MnFeCoNi5 (Pmm2), biaxially strained by +2.4% in the (001) plane by PBEsol => longest Fe–X distance (X = first-shell neighbor) 2.536 Å, ε_zz (z normal to the (001) plane) -2.867 %
ordered CsCl0.6Br0.4 (Cmmm), +1% uniaxial strain parallel to [010] by PBEsol => computed bandgap 4.66 eV
Ag2SeBr6 (Fm-3m) by PBEsol (remark: without LO-TO splitting) => highest-frequency Γ mode without LO–TO splitting 237 1/cm
Ag2Cu3InSn2 (Pm), biaxially strained by +2% in the (100) plane by r²SCAN => electronic DOS in a window of about ±0.2 eV centered on the Fermi energy 0.314 states/eV per atom, strain energy per atom 4.263 meV atom⁻¹, ⟨σ_∥⟩ (tension positive) 1.846 GPa
ordered Ga1.5Al0.5O3 (Cm), biaxially strained by +0.5% in the (100) plane by RPBE => directionally averaged hole effective mass (harmonic mean) 3.585 mₑ
Mo2PtSe2Te4 (P3m1) by r²SCAN => electronic DOS in a window of about ±0.2 eV centered on the Fermi energy 0.422 states/eV per atom
CdCo3O4 (P3m1) by PET-OMat-S (machine-learned potential) (remark: without LO-TO splitting) => highest-frequency Γ mode without LO–TO splitting 535 1/cm
Ti2Co2NiSi4 (P3m1), biaxially strained by +1.5% in the (11-20) plane by MACE-MPA-0 (machine-learned potential) => V/N 14.0 Å³/atom
W2MoS6O3 (Cmmm) by PBEsol => E_form -0.75 eV atom⁻¹
SrTiI2 (P-3m1), same cell size and shape as SrZrI2 by PBEsol => average nearest-neighbor distance 3.022 Å, mean Ti-site bond distance (CN = 6) 2.844 Å
TiNbNO3 (P21) by SCAN (remark: doubtful) => average electron effective mass 1.82 mₑ
PtVGeSi (Pm), biaxially strained by +1.5% in the (001) plane by PET-OMat-S (machine-learned potential) => V/N 15.5 Å³/atom
Cs2LiInCl6 (R-3m), +1.6% (0001) biaxial strain, out-of-plane dimension fixed by r²SCAN => directionally averaged hole effective mass (harmonic mean) 1.841 mₑ, strain energy per atom 1.666 meV atom⁻¹, ⟨σ_∥⟩ (tension positive) 0.681 GPa
Zn2HgSeTe2 (I-4m2) by PBEsol => compression modulus 51 GPa
NiPt (P-6m2) by PBE => electronic DOS in a window of about ±0.2 eV centered on the Fermi energy 1.816 states/eV per atom, spin polarization near E_F -76.64 %, maximum site-projected spin moment 0.858 μ_B [experiment: Ni0.5Pt0.5 (alloy, Fm-3m): ordered moment = 0.28 μB (for Ni, magnetic diffuse neutron scattering)]
ScB3N4 (P3m1) by GW (G0W0 from PBE) => computed bandgap 2.78 eV